Simulation summary

Task: estimate the optB86b-vdW result for niobium metal (space group Im-3m, #229).
Answer: longitudinal elastic wave velocity 4.95 km s⁻¹, shear wave velocity 1.70 km s⁻¹ and TD 212 K
Experimentally, it has a longitudinal speed of sound of 5068 m/s (293 K), a transverse speed of sound of 2.039 km/s (bcc, polycrystal, textured, <110> along BD) and a Debye temperature of 275 K (compiled low-temperature limit).

Task: estimate the revPBE result for PtTe (space group R-3m, #166).
Answer: longitudinal elastic wave velocity 2.41 km s⁻¹, shear wave velocity 1.30 km s⁻¹ and TD 141 K

Q: What does r²SCAN+U give for tistarite (titanium sesquioxide)?
A: The longitudinal elastic wave velocity is 7.93 km s⁻¹, the shear wave velocity is 4.05 km s⁻¹ and the TD is 606 K.
Experiment gives Ti2O3 (R-3c) a longitudinal speed of sound of 8.523 km/s (α-Al2O3 type, 300 K, Hill average of single-crystal constants, ultrasonic pulse), a transverse speed of sound of 4.543 km/s (α-Al2O3 type, 296 K, Hill average of single-crystal constants, ultrasonic pulse) and a Debye temperature of 674 K (calorimetric, specific heat).

Task: estimate the r2SCAN result for Eu (space group Im-3m).
Answer: longitudinal elastic wave velocity 2.19 km s⁻¹, shear wave velocity 1.27 km s⁻¹ and TD 116 K
Measurements on Eu (bcc, Im-3m) find a Debye temperature of 127 K (0 K).

Task: estimate the LDA result for CoSb2O6 (space group P42/mnm).
Answer: longitudinal elastic wave velocity 6.77 km s⁻¹, shear wave velocity 3.67 km s⁻¹ and TD 539 K

Q: What does r²SCAN+rVV10 give for Ni2SnZr (space group Fm-3m, #225)?
A: The longitudinal elastic wave velocity is 5.21 km s⁻¹, the shear wave velocity is 2.51 km s⁻¹ and the TD is 336 K.
In the lab, Ni2SnZr (Fm-3m) shows a Debye temperature of 318 K (calorimetric, low-temperature specific heat).

Q: What does SCAN give for chalcopyrite CdGeAs2 (space group I-42d)?
A: The longitudinal elastic wave velocity is 4.33 km s⁻¹, the shear wave velocity is 2.38 km s⁻¹ and the TD is 267 K.
Measurements on CdGeAs2 (I-42d) find a longitudinal speed of sound of 3.78 km/s and a Debye temperature of 241 K (chalcopyrite, calorimetric, 0 K value, low-temperature specific heat).

Task: estimate the vdW-DF-cx result for half-Heusler MnNiSb (space group F-43m, #216).
Answer: longitudinal elastic wave velocity 4.98 km s⁻¹, shear wave velocity 2.60 km s⁻¹ and TD 340 K
Experiment gives MnNiSb (F-43m) a Debye temperature of 312 K (bulk, from wave vector dependent scattering, inelastic neutron scattering).

Q: What does vdW-DF2 give for grossular (Al2Ca3O12Si3)?
A: The longitudinal elastic wave velocity is 9.05 km s⁻¹, the shear wave velocity is 5.33 km s⁻¹ and the TD is 791 K.
When Al2Ca3O12Si3 (Ia-3d) is measured, the longitudinal speed of sound is 9.31 km/s (grossular, 298 K, Voigt-Reuss-Hill average), the transverse speed of sound is 5.453 km/s (grossular garnet, 300 K, isotropic average from elastic moduli) and the Debye temperature is 819 K (298 K, from elastic constants).

Q: What does BEEF-vdW give for nickel tantalate (space group P42/mnm, #136)?
A: The longitudinal elastic wave velocity is 5.92 km s⁻¹, the shear wave velocity is 3.19 km s⁻¹ and the TD is 457 K.

Q: What does r2SCAN give for Nb2AlC MAX phase (space group P63/mmc)?
A: The longitudinal elastic wave velocity is 7.34 km s⁻¹, the shear wave velocity is 4.32 km s⁻¹ and the TD is 582 K.
Experiment gives it a longitudinal speed of sound of 7.125 km/s (polycrystal, ultrasonic speeds of sound), a transverse speed of sound of 4306 m/s (211 MAX phase) and a Debye temperature of 577 K (211 MAX phase, from elastic constants).

Task: estimate the RPBE result for NiSi3Y (space group Cmmm, #65).
Answer: longitudinal elastic wave velocity 6.97 km s⁻¹, shear wave velocity 4.22 km s⁻¹ and TD 541 K
Measurements on it find a Debye temperature of 466 K (orthorhombic Cmmm, single crystal, calorimetric, thermal relaxation calorimetry).